Calculated properties

Crystal, Symmetry, System, Functional, Remark, Result, measured
AlLa₂MnO₆, P4/mmm, -, MACE-MPA-0 (machine-learned potential), -, bulk modulus K 176 GPa, -
AuGaClBr3, P1, -, DFT-PBEsol, -, unit-cell parameter b 6.464 Å; unit cell dimension c 6.710 Å; avg. NN distance at the Au site (4 neighbors) 2.874 Å, -
CrNaS₂, P3̄m1, on the lattice of NaRhS2, DFT-HSE06, -, bulk modulus K 70 GPa, -
L12 Pd₃V, -, -0.5% biaxial strain in the (001) plane, WC, doubtful, Fermi velocity averaged over the Fermi surface 2.094 10⁵ m/s, -
CoPtRu₅W₅, Imm2, -, DFT-r2SCAN, -, atomic volume 14 Å³/atom, -
BaHIO, P6₃mc, -, PBEsol+D3(BJ), -, electron effective mass m* 0.33 m_0, -
Fe3Pt12Al, P4/mmm, "+2.25% biaxial strain in the (001) plane, other dimensions held", HISS, -, theoretical bandgap 0.0 eV, -
Pt₃Se₇TeTi, Cm, +0.8% biaxial strain in the (001) plane, rev-vdW-DF2, -, atomic volume 22 Å³/atom, -
BaTiSe3, P3m1, +4.5% shear strain between [0001] and [11-20], GW (G₀W₀@PBEsol), -, theoretical smallest valence-to-conduction band gap at the same k-point 1.347 eV, unstrained BaTiSe3 (P31c): band gap 0.2 eV (lowest absorption edge in polarised infrared transmission)
HgSnAs, C2, -, PET-OMat-S (machine-learned potential), -, bulk modulus K 29 GPa, -
Ag₂HgSc₃, P4/mmm, -, HSE12s, -, theoretical bandgap 0.0 eV, -
Be2Si2P3As, C2, -, DFT-PBEsol, -, Voigt–Reuss–Hill shear modulus 66.61 GPa; Hill-averaged Young's modulus 161.6 GPa; Poisson's ratio (Hill) 0.213; polycrystalline P-wave velocity 7.890 km s⁻¹; isotropic aggregate V_S 4.764 km s⁻¹, -
tialite (Al₂O₅Ti), -, +2.4% biaxial strain in the (001) plane, HSE06+BSE, -, lowest direct exciton binding energy 1.177 eV; lowest optically allowed excitonic transition energy 3.714 eV; index of refraction at 589 nm (excitons included) 2.063, "unstrained Al2O5Ti (orthorhombic, Cmcm): refractive index 1.98 (at 589 nm, least principal value)"
BiGe₂ScSe₅, R3m, -, DFT (LDA), -, theoretical bandgap 0.0 eV, -
AsMoP, Pca2₁, -1% biaxial strain in the (001) plane, DFT-HSE06, -, theoretical bandgap 0.0 eV, -
Cs2KCoC6N6, Fm-3m, -, PET-OMat-S (machine-learned potential), -, formation enthalpy -0.2 eV atom⁻¹, -
CV₂, P3̄m1, -2% biaxial strain in the (11-20) plane, DFT-PBEsol, -, theoretical bandgap 0.0 eV, "unstrained VC0.5 (alloy, orthorhombic, Pbcn): band gap 0 eV (a metal, no gap)"
CoMo₂Si₂, C2/m, -, DFT-r2SCAN, -, lattice parameter a 9.691 Å; unit-cell parameter b 3.517 Å; unit cell dimension c 8.915 Å; crystallographic density D_x 7.751 g/cc; average nearest-neighbor distance ⟨d_NN⟩ 2.308 Å; β angle of the conventional unit cell 120.0 degrees, -
Al₅IrMo₄, P4/mmm, -, DFT-r2SCAN, -, density of states within about 0.2 eV of the Fermi energy 0.574 states/eV per atom; elastic tensor component C11 395.3 GPa; elastic tensor component C12 49.06 GPa; elastic tensor component C13 144.3 GPa; elastic tensor component C33 266.6 GPa; elastic tensor component C44 93.81 GPa, -
MoS₃, Pnma, -, rev-vdW-DF2, -, theoretical bandgap 0.6 eV, -
BrClFGeH₃, Pnma, -, r²SCAN+D3(BJ), -, atomic volume 20 Å³/atom, -
RuAgCo2Al4, I4/mmm, -, DFT-HSE06, -, lowest zone-center optical phonon frequency (negative if imaginary) 118.8 cm^-1, -
Nb₄Ta₅, Fmmm, -1.5% uniaxial strain along [010], optB88-vdW, -, density of states within about 0.2 eV of the Fermi energy 1.427 states/eV per atom, -
HgMgS₃Zn, P3m1, -, LDA (VWN), -, theoretical smallest valence-to-conduction band gap at the same k-point 0.782 eV, -
inverse perovskite InNSc₃, -, -, DFT-r2SCAN, -, density of states within about 0.2 eV of the Fermi energy 0.475 states/eV per atom; Voigt–Reuss–Hill shear modulus 89.45 GPa; Hill-averaged Young's modulus 212.4 GPa; elastic tensor component C11 227.5 GPa; elastic tensor component C12 56.16 GPa; elastic tensor component C44 92.06 GPa, -
La3Au3AsP2H3, R3, -, DFT-r2SCAN, -, electron effective mass m* 0.22 m_0, -
PdPt₃Se₈, R3̄, +2.4% biaxial strain in the (0001) plane, PET-OMat-S (machine-learned potential), -, energy difference ΔE with respect to the unstrained lattice 4.401 meV atom⁻¹; average of the two in-plane principal stresses (tension taken as positive) 1.588 GPa, -
Au₂Ba, P6/mmm, -, DFT-PBEsol, -, bulk modulus K 53 GPa, -
AuNiZr₂, Pmc2₁, -, PBEsol+DMFT, -, largest long-lived d-shell local moment in the paramagnetic state 0.073 Bohr magnetons; maximum instantaneous local moment of a d shell 1.050 Bohr magnetons; mass enhancement m*/m 1.067, -
Cd₂Hg₂S₃Te, Cm, -, Stillinger-Weber (force field), -, Voigt–Reuss–Hill shear modulus 26.24 GPa; Hill-averaged Young's modulus 68.49 GPa; Poisson's ratio (Hill) 0.305; polycrystalline P-wave velocity 3.780 km s⁻¹; isotropic aggregate V_S 2.002 km s⁻¹; elastic Debye temperature θ_D 222.2 K, -
body-centered cubic Pd, -, -, DFT-HSE06, -, density of states within about 0.2 eV of the Fermi energy 0.904 states/eV per atom; Fermi velocity averaged over the Fermi surface 7.010 10⁵ m/s, -
YOCl, Pmmn, -, HSE06+D3, -, theoretical smallest valence-to-conduction band gap at the same k-point 6.609 eV; hole conductivity effective mass (directional harmonic mean) 1.759 m_0, -